Simulation summary

We ran GGA-PBE on titanium monoselenide [Pnma] (remark: doubtful: it includes the strain energy of another functional's geometry) and found that its ΔEf is -1.1 eV atom⁻¹. Experimentally, TiSe (phase not stated) has a formation enthalpy of -222 kJ/mol (298.15 K, provisional value, uncertainty 42 kJ/mol, phase homogeneity range uncertain, calorimetry).
We ran GGA-PBEsol on Ti2NbCo9 [Cmmm] and found that its ΔEf is -0.3 eV atom⁻¹.
We ran PET-OMat-S (machine-learned potential) on ordered CaI1.25Br0.75 [Cm] and found that its ΔEf is -1.9 eV atom⁻¹.
When rock-salt HfN [Fm-3m] is calculated with GGA-PBEsol (remark: doubtful: it includes the strain energy of another functional's geometry), the ΔEf is -2.0 eV atom⁻¹. In the lab, it shows a formation enthalpy of -373.6 kJ/mol, or -1.936 eV/atom (298 K, Kubaschewski thermochemical tables).
When Mg2ZnO3 [Immm] is calculated with PBEsol+D3(BJ) (remark: doubtful: it includes the strain energy of another functional's geometry), the ΔEf is -2.5 eV atom⁻¹.
We ran DFT-LDA on Ga3AlN4 [Pm] (remark: doubtful: it includes the strain energy of another functional's geometry) and found that its ΔEf is -1.2 eV atom⁻¹.
We ran MACE-MPA-0 (machine-learned potential) on AgTlTe [Pnma] and found that its ΔEf is -0.2 eV atom⁻¹. When it is measured, the formation enthalpy is -64 kJ/mol (at 298 K, by electromotive force measurements).
We ran DFT-LDA on Hg3ZnSe2Te2 [Pm] and found that its ΔEf is -0.2 eV atom⁻¹.
We ran r²SCAN on Zr4C3N [Pm-3m] (remark: doubtful: it includes the strain energy of another functional's geometry) and found that its ΔEf is -1.3 eV atom⁻¹.
When Al3P2As [P3m1] is calculated with DFT-LDA (remark: doubtful: it includes the strain energy of another functional's geometry), the ΔEf is -0.6 eV atom⁻¹.
When LaYB6C6 [R3m] is calculated with GGA-PBEsol, the ΔEf is -0.1 eV atom⁻¹.
We ran TPSS on FeCoPtNi [Cm] (remark: doubtful: it includes the strain energy of another functional's geometry) and found that its ΔEf is -0.1 eV atom⁻¹.
We ran GGA-PBE on InGa5AsP2Sb3 [Cm] and found that its ΔEf is -0.2 eV atom⁻¹.
We ran AM05 on CdHg2Te3 [Imm2] (remark: doubtful: it includes the strain energy of another functional's geometry) and found that its ΔEf is -0.2 eV atom⁻¹.
When a 2D sheet of Hf3S3Te2Se [P31m] (1-layer) is calculated with PBE+D3(BJ), the ΔEf is -1.2 eV atom⁻¹.
When In5Ga3Al2Sb10 [Pm] is calculated with r²SCAN, the ΔEf is -0.2 eV atom⁻¹.
We ran GGA-PBE on Hf2Sn2Se3S5 [Cm] (remark: doubtful: it includes the strain energy of another functional's geometry) and found that its ΔEf is -0.9 eV atom⁻¹.
We ran GGA-PBE on CdMg3STe3 [Pmm2] and found that its ΔEf is -0.9 eV atom⁻¹.
When Au2Cu5 [C2/m] is calculated with GGA-PBEsol, the ΔEf is 0.0 eV atom⁻¹.
We ran GGA-PBEsol on ordered Sn0.375Ge0.375Si0.25 [Fmm2] and found that its ΔEf is 0.1 eV atom⁻¹.
We ran GGA-PBEsol on Ga3Al2PSb3As [Cm] and found that its ΔEf is -0.2 eV atom⁻¹.
When CdHgSSe [P3m1] is calculated with PET-MAD-S 1.6 (machine-learned potential), the ΔEf is -0.5 eV atom⁻¹.
We ran GGA-PBEsol on Hf3Zr2Sn [Pmm2] and found that its ΔEf is -0.2 eV atom⁻¹.
We ran PET-OMat-S (machine-learned potential) on In3GaN4 [C2/m] and found that its ΔEf is 0.2 eV atom⁻¹.